Q: What does the Boltzmann equation for a metal (r²SCAN, scaled by Ziman's formula, with PBEsol's spin-orbit correction) give for W5Si9P (I4mm) (spin-orbit: if heavy)?
A: The r2SCAN Ziman electron-phonon resistivity at 77 K, SOC-corrected where applicable is 3.91 μΩ-cm.

Q: What does r2SCAN give for PaTa2B3O12 (C2/c)?
A: The mass per unit volume is 7.92 g/cm³, the formation energy with respect to competing phases is 44 meV/atom and the crystal binding energy relative to isolated atoms is 7.18 eV per atom.

Q: What does r2SCAN give for Zn13Sb8As2 (C2)?
A: The elastic shear modulus is 31 GPa and the tensile modulus is 77 GPa.

Q: What does r²SCANh give for Mg2Ga2(CN2)5 (C2/c)?
A: The total magnetic moment per atom is 0.00 μ_B/atom.

Q: What does r²SCAN+rVV10 give for Tl2ReO3F3 (P3m1)?
A: The ω_max(Γ) without LO-TO splitting is 961 cm-1, the frequency of the most intense Raman mode in the 120–400 cm⁻¹ range is 376 cm-1, the Raman scattering efficiency of the strongest peak in the 120–400 cm⁻¹ range is 427.3 10⁻⁹ per cm and steradian, the fraction of the full spectrum's integrated Raman intensity due to the strongest line from 120 to 400 cm⁻¹ is 26 % and the total Raman scattering efficiency in the 120–400 cm⁻¹ range (excluding LO modes) is 505.2 10⁻⁹ per cm and steradian.

Q: What does r2SCAN give for Mn5Fe2H13 (P-1)?
A: The E_f is -0.06 eV per atom.

Task: estimate the HSEsol result for AgGeSbSe3 (Cc).
Answer: E_f -0.23 eV per atom

Q: What does HSE06+D3 give for Sn9W4S23 (P3)?
A: The calculated direct band gap is 1.15 eV, the mass per unit volume is 5.48 g/cm³ and the formation energy with respect to competing phases is 49 meV/atom.

Q: What does Boltzmann equation in PET-MAD, on a structure that the potential relaxed and DFT didn't give for LuVRh2SbAs (P-4m2) (temperature: 300)?
A: The mean LTC at 300 K (phonon Boltzmann equation, machine-learned force field) is 6.73 W/mK, the largest principal value of the lattice thermal conductivity tensor at 300 K (machine learning interatomic potential, phonon BTE) is 7.24 W/mK, the phonon thermal conductivity κ_ph in the direction where it is lowest, from the Boltzmann equation with an ML potential at 300 K is 5.69 W/mK, the κ_L anisotropy (max/min) at 300 K from the phonon BTE with an ML potential is 1.27, the MLIP-BTE average κ_lat at 300 K with no isotope scattering is 6.73 W/mK and the MLIP-BTE average phonon linewidth normalized by frequency at 300 K is 0.96 %.

Task: estimate the r2SCAN result for a (11-21)-oriented La3PdGa3Si2 surface (P-62m).
Answer: surface formation energy 1.01 J m-2

Measurements on ZrV2 (Fd-3m) find a bulk modulus of 135.1 GPa (resonant ultrasound spectroscopy).
Q: What does PBEsol give for C15 ZrV2 (Fd-3m)?
A: The bulk modulus B_0 is 152 GPa.

Task: estimate the r2SCAN result for NbSiO4 (I41/amd).
Answer: largest local moment 0.54 Bohr magnetons, magnetization 0.00 T and magnetic energy difference ΔE = E_other − E_FM (lowest-energy other order) -13 meV per magnetic atom

Task: estimate the r2SCAN result for Cs2GeCl3F (Pnma).
Answer: electronic contribution to the dielectric constant from r2SCAN 2.85

Task: estimate the r²SCAN+DMFT at 600 K with no U on the anions and a fixed double counting, paramagnetic, at long wavelengths result for Ni5Ti3O12 (R3) (double counting: fixed, bands: r2scan, kelvin: 600, wavelength: 633).
Answer: static electronic refractive index (DFT+DMFT) 3.11

Task: estimate the r2SCAN result for AgCu2TaSe4 (P-42m).
Answer: elastic shear modulus 18 GPa and tensile modulus 45 GPa

Task: estimate the r²SCAN with the coupling to phonons result for ScAl2C2 (P-3m1) (spin-orbit: if heavy).
Answer: r2SCAN electronic specific heat coefficient γ, including any spin-orbit correction 3.44 mJ/(mol K²)

Q: What does r2SCAN give for Pd3S (Cmcm)?
A: The λ × mean-squared phonon energy is 72 meV² and the r2SCAN logarithmically averaged phonon energy ħω_log, with the spin-orbit coupling correction if any is 12.6 meV.

Q: What does r2SCAN give for C1b MnAuSn?
A: The bulk modulus B_0 is 91 GPa.

Q: What does r²SCAN+rVV10 give for Rb4Cu7Se7 (C2221)?
A: The total magnetic moment per atom is 0.00 μ_B/atom.

Q: What does a thermal average over PBEsol's bands (fitted to HSE06's, with spin-orbit coupling) give for LiNbRhIn (F-43m) (carriers: holes)?
A: The conductivity effective mass of holes from the HSE06 band structure is 0.377 mₑ.

Q: What does r2SCAN give for La2BeSiO6 (Fm-3m)?
A: The elastic shear modulus is 105 GPa and the tensile modulus is 270 GPa.

Task: estimate the r²SCAN's bands fitted to HSE06's (with spin-orbit coupling) result for TlInSe2 (R3m) (temperature: 300, bands: hse06, doping: 19).
Answer: band gap E_g used in the calculation (HSE06 including spin–orbit interaction, overlap counted as negative) 0.57 eV

Task: estimate the r2SCAN result for Li2BaEr4Te6 (R3m).
Answer: bulk modulus B_0 51 GPa

Q: What does r2SCAN give for Ba2Be2TiO6 (R-3m)?
A: The E_f is -3.11 eV per atom.